Task: estimate the r2SCAN result for tetragonal WGeSi (space group P4mm).
Answer: calculated energy band gap 0.0 eV

Q: What does r2SCAN+rVV10 give for monoclinic YAl2BN4 (space group Cm) (P = 6 GPa)?
A: The electron effective mass is 0.88 m_0.

Task: estimate the r2SCAN+rVV10 result for TiReS2Se2 (space group P-6m2) (on the lattice of WReS2Se2).
Answer: calculated energy band gap 0.0 eV

Q: What does PBE give for TiNbRu4Al2 (space group R-3m) (+0.5% biaxial strain in the (0001) plane)?
A: The calculated energy band gap is 0.0 eV.

Task: estimate the PBEsol result for Ta2PtNiSi2 (space group P21/m).
Answer: E_form -0.8 eV per atom

Q: What does PET-OMat-S (machine-learned potential) give for orthorhombic Mn2Co (space group Fmmm)?
A: The shear modulus (VRH average) is 57.92 GPa, the Young's modulus (Voigt–Reuss–Hill average) is 157.4 GPa, the VRH Poisson's ratio is 0.359, the aggregate compressional wave velocity VP is 5.638 km/s, the polycrystalline shear wave velocity is 2.643 km/s and the elastic-constant Debye temperature TD is 395.1 K.

Task: estimate the PBEsol result for monoclinic BaSrTi2O6 (space group Pm).
Answer: a-axis length 3.958 Å, b-axis lattice constant 3.934 Å, lattice constant c 7.900 Å, calculated density 5.625 g cm⁻³, ⟨dNN⟩ 2.072 Å and β angle of the conventional unit cell 90.10 degrees

Q: What does TPSS give for Ti4InAlP2 (space group P-6m2)?
A: The DOS within ~0.2 eV of EF is 0.442 states/eV per atom.

Q: What does PBEsol give for NaGaH4 (space group P42/nmc) (remark: without LO-TO splitting)?
A: The highest phonon wavenumber at q = 0 (without LO–TO splitting) is 1846 cm-1.

Q: What does rev-vdW-DF2 give for monoclinic PtPdSe4 (space group P21/c) (ε_[001] = +1%, uniaxial)?
A: The total energy per atom referenced to zero strain is 1.025 meV per atom and the uniaxial stress σ (positive in tension) is 1.539 GPa.

Task: estimate the PBE result for body-centered cubic Ta.
Answer: cell volume per atom 18 Å^3/atom
Experiment gives it a volume of 18.06 Å³/atom (diffraction).

Task: estimate the AM05 result for alpha-CaF2.
Answer: calculated smallest valence-to-conduction band gap at the same k-point 7.631 eV
Measurements on CaF2 (Fm-3m) find a smallest direct gap of 11.7 eV (fluorite, single crystal, Γ15-Γ1 interband transition, above exciton peak, reflection spectra).

Q: What does PBE give for Hf5NbN6 (space group C2/m)?
A: The a-axis length is 13.93 Å, the b-axis lattice constant is 3.195 Å, the lattice constant c is 6.390 Å, the calculated density is 12.83 g cm⁻³, the ⟨dNN⟩ is 2.234 Å and the β angle of the conventional unit cell is 103.2 degrees.

Task: estimate the MACE-MPA-0+D3(BJ) (machine-learned potential) result for monoclinic Mo2SSe2Te (space group Cm).
Answer: cell volume per atom 21 Å^3/atom

Task: estimate the PBE result for MgZn6O7 (space group Cm).
Answer: E_form -1.6 eV per atom

Task: estimate the r2SCAN result for In2AsSb (space group P-4m2) (-1.5% biaxial strain in the (100) plane).
Answer: cell volume per atom 31 Å^3/atom

Task: estimate the PBEsol result for hexagonal LiNbO2 (space group P63/mmc) (under biaxial strain of +1% in the (0001) plane).
Answer: cell volume per atom 10 Å^3/atom
Experiment gives unstrained LiNbO2 (P63/mmc) a volume of 9.66 Å³/atom (diffraction).

Q: What does PBEsol give for PbCaTi2O6 (space group R3m)?
A: The calculated energy band gap is 2.4 eV.

Task: estimate the PBEsol result for Zr4Al2CN (space group P-3m1).
Answer: E_form -1.0 eV per atom

Task: estimate the r2SCAN result for orthorhombic CsPdFeF5 (space group Imma).
Answer: maximum spin magnetic moment on a single atom 3.810 μ_B

Task: estimate the revPBE result for Ta2NbRu3 (space group P4/mmm) (+1.5% shear strain between [100] and [001]).
Answer: DOS within ~0.2 eV of EF 0.742 states/eV per atom

Q: What does PBE give for orthorhombic TiSi3O8 (space group Fmm2) (remark: doubtful)?
A: The electron effective mass is 5.95 m_0.

Q: What does PBEsol give for trigonal ordered ZnS0.875Se0.125 (space group P3m1) (P = 20 GPa)?
A: The directionally averaged hole effective mass (harmonic mean) is 0.424 m_0.

Q: What does PBEsol give for GaAlN2 (space group P4/mmm) (-1.6% biaxial strain in the (001) plane)?
A: The εs is 32.

Q: What does PBE give for hexagonal W2Mo5N7 (space group P-6m2)?
A: The cell volume per atom is 10 Å^3/atom.

Task: estimate the LDA result for a nanosheet of Ge2PBr (ε_biax = +2% in plane) (remark: doubtful).
Answer: directionally averaged hole effective mass (harmonic mean) 0.278 m_0

Task: estimate the HSE06@PBE result for tetragonal ordered Hf0.5Zr0.5O2 (space group P-4m2) (under biaxial strain of +3% in the (001) plane).
Answer: calculated energy band gap 5.7 eV

Q: What does PET-OMAD-S (machine-learned potential) give for monoclinic In2Ga3Al3N8 (space group Pm)?
A: The cell volume per atom is 12 Å^3/atom.

Q: What does PBE give for monoclinic Mg2Fe2AuGa7 (space group C2/c)?
A: The a-axis length is 9.093 Å, the b-axis lattice constant is 9.590 Å, the lattice constant c is 9.671 Å and the β angle of the conventional unit cell is 91.70 degrees.

Q: What does vdW-DF-cx give for rhombohedral MgZn5O6 (space group R3) (under biaxial strain of +1% in the (0001) plane)?
A: The electron effective mass is 0.19 m_0.

Task: estimate the PBEsol result for In4GaAl2P7 (space group R3m) (at 2 GPa).
Answer: calculated energy band gap 0.9 eV

Q: What does PBE give for Ba2TiTaO6 (space group P4/mmm) (+2.4% uniaxial strain along [001], other dimensions held)?
A: The DOS within ~0.2 eV of EF is 0.250 states/eV per atom.